DFT (r2SCAN) run on Ba3In2N4 [C2/c] finished: optical permittivity ε_opt = 7.05, lowest zone-center optical phonon frequency = 49 1/cm, max. Gamma-point phonon frequency (incl. LO/TO splitting) = 560 1/cm
DFT (r2SCAN) run on protactinium phosphide (PaP3) [C2/m] finished: formation enthalpy = -0.74 eV atom⁻¹
DFT (r2SCAN) run on Li-Sr-Pb compound LiSrPb [P-6m2] finished: net magnetic moment μ = 0.00 μ_B/atom
DFT (r2SCAN) run on CuGa3P2S2 [Pmn21] finished: density = 4.24 g/cm^3, formation energy ΔEcp relative to the most competing phases = 49 meV/atom, crystal binding energy relative to isolated atoms = 3.71 eV atom⁻¹
DFT (r2SCAN) run on CaThIr2P2 [P-3m1] finished: net magnetic moment μ = 0.00 μ_B/atom
Boltzmann equation in r²SCAN run on cesium scandium titanium oxide (CsScTi2O6) [Imm2], temperature: 300 finished: κl,avg at T = 300 K (r²SCAN) = 3.52 W/(m K), smallest eigenvalue of the κL tensor at 300 K (r2SCAN-BTE) = 0.53 W/(m K), r2SCAN Boltzmann-transport lattice thermal conductivity anisotropy (highest/lowest direction) at 300 K = 10.53, mean phonon Γ/ω at 300 K (r2SCAN BTE) = 3.6 %, r2SCAN BTE coherent share of κ_lat at 300 K = 17 %
DFT (r2SCAN) run on demicheleite-(Cl) (BiSCl) finished: optical permittivity ε_opt = 7.02
DFT (r2SCAN) run on yttrium gallium carbide (YGaC3) [P6/mmm] finished: density = 4.82 g/cm^3, formation energy ΔEcp relative to the most competing phases = 49 meV/atom, crystal binding energy relative to isolated atoms = 6.27 eV atom⁻¹, DOS at EF = 0.14 per eV per atom
DFT (PBEsol) run on L21 CuAuZn2 finished: density = 11.66 g/cm^3, DOS at EF = 0.24 per eV per atom
r²SCAN+rVV10 run on Rb2SbCl5 [I4mm] finished: lowest zone-center optical phonon frequency = 28 1/cm, max. Gamma-point phonon frequency (incl. LO/TO splitting) = 362 1/cm, average frequency ω_avg of the polar lattice vibrations = 67 1/cm
r²SCAN, for the best-conducting or the mean polarisation run on GaThN [Cmcm], wavelength: 1064, thickness: 10 finished: lowest plasmon energy (best-conducting or mean polarization) = 1.82 eV
DFT (PBEsol) run on rock-salt NbC [Fm-3m] finished: constant-volume pressure rise per kelvin at 300 K from DFT-PBEsol = 5.37 MPa/K
Boltzmann equation in r²SCAN+rVV10 run on cesium cadmium phosphide (Cs4CdP2) [R-3m], temperature: 300 finished: average κ_lat (r2SCAN+vdW, 300 K) = 0.74 W/(m K)
r²SCAN, from the optical spectrum run on LiTlSb2 [P4/mmm] finished: ωp,intra = 7.14 eV
a calculation of effective masses (r²SCAN on HSE06's structure, without spin-orbit coupling) run on wolframite InTaO4 [P2/c] finished: average effective mass of holes with the r²SCAN functional = 2.91 mₑ, m*_DOS,e = 1.90 mₑ, m*e along the lightest axis = 0.73 mₑ, effective electron mass mn* in the direction of largest mass = 2.20 mₑ, splitting between the lowest and next conduction bands at the conduction band minimum = 0.54 eV, hole density-of-states effective mass = 4.31 mₑ
linear response in PBEsol run on Li2BC [R3m] finished: EPC constant λ = 0.28
r²SCAN+D4 run on CuNbBr3Cl3 [R3] finished: volume = 27.7 Å³ per atom
DFT (r2SCAN) run on Sr-Mg-Ag compound SrMg2Ag3 [Cmmm] finished: density = 5.56 g/cm^3, DOS at EF = 0.464 per eV per atom
DFT (r2SCAN) run on Ba-Pd compound BaPd5 [P6/mmm] finished: formation enthalpy = -0.36 eV atom⁻¹
DFT (r2SCAN) run on SbP [R3m] finished: volume = 23.7 Å³ per atom
DFT (r2SCAN) run on lithium vanadium gold hydride (Li2V8Au3H7) [I-4m2] finished: formation enthalpy = -0.20 eV atom⁻¹
DFT (r2SCAN) run on calcium aluminum vanadium oxide (Ca2AlVO6) [C2/m] finished: theoretical band gap = 1.73 eV
DFT (r2SCAN) run on Al3Ge5Si2As2 [Pmm2] finished: density = 4.00 g/cm^3, formation energy ΔEcp relative to the most competing phases = 37 meV/atom, crystal binding energy relative to isolated atoms = 3.94 eV atom⁻¹, DOS at EF = 0.08 per eV per atom
DFT (PBEsol) run on Hf5H3 [R-3m] finished: minimum plasma frequency over all directions = 1.20 eV, plasma frequency maximized over polarization directions = 3.94 eV, rms Fermi velocity = 3.53 10⁵ m/s, ρλ figure of merit = 18.5 10⁻¹⁶ Ω m², minimum ρλ over the transport axes = 13.1 10⁻¹⁶ Ω m², worst-axis ρλ product = 108.1 10⁻¹⁶ Ω m²
r²SCAN+rVV10 run on sodium tin selenide (Na4SnSe4) [P-421c] finished: net magnetic moment μ = 0.00 μ_B/atom
DFT (r2SCAN) run on potassium cobalt arsenide (KCo2As2) [I4/mmm] finished: ρph(300 K) along the best-conducting direction (r2SCAN) = 16.50 micro-ohm cm, r2SCAN electrical resistivity anisotropy ratio (max/min) = 7.12, Ziman resistivity ρe-ph at T = 77 K (r²SCAN) = 3.51 micro-ohm cm, phonon-limited (1/ρ)(dρ/dT) at T = 300 K from r2SCAN = 0.37 % per K, Drude relaxation time at 300 K (r2SCAN) = 21.2 fs, ħω_p (r²SCAN) = 3.16 eV
AMSET (r²SCAN's bands fitted to HSE06's, with spin-orbit coupling) run on strontium lead titanium oxide (SrPb3Ti4O12) [I4mm], temperature: 300, bands: hse06, carriers: holes, doping: 19 finished: p-type Seebeck coefficient S (10¹⁹ cm⁻³, 300 K, AMSET) = 190 uV/K, p-type PF_max (AMSET, 300 K) = 4.0 μW/(cm K²), maximum p-type thermoelectric figure of merit at 300 K (assumed κL) = 0.10
DFT (r2SCAN) run on lanthanum silver silicide (LaAg2Si2) [I4/mmm] finished: theoretical band gap = 0.00 eV
a learned potential, on a structure that the potential relaxed and DFT didn't run on ZrOS [R-3m] finished: volume after relaxation with a machine-learning interatomic potential instead of DFT = 17.22 Å³ per atom, MLFF formation energy E_form of the MLFF-optimised structure without DFT re-optimisation = -2.527 eV atom⁻¹, MLIP energy above competing phases (MLIP-relaxed structure, no DFT relaxation) = 302 meV/atom [measured: ZrOS (P213): volume = 15.40 Å³/atom (diffraction)]
hybrid DFT (HSE06) run on TmOI [P4/nmm] (remark: 4f levels left out) finished: theoretical direct band gap = 4.61 eV
DFT (r2SCAN) run on Te4S [P3221] finished: largest principal effective mass of holes = 0.61 mₑ, splitting between the top two valence bands at the VBM = 0.30 eV, closest approach in energy of the next band to the lowest conduction band in the vicinity of the CBM = 0.00 eV, minimum splitting between the top two valence bands near the VBM = 0.00 eV, complexity factor Nv*K* for holes = 18.4
DFT (r2SCAN) run on RbCu4PoS2 [P4/mmm] finished: electrical resistivity of a square nanowire 8 nm wide at 300 K (r2SCAN) = 46.7 micro-ohm cm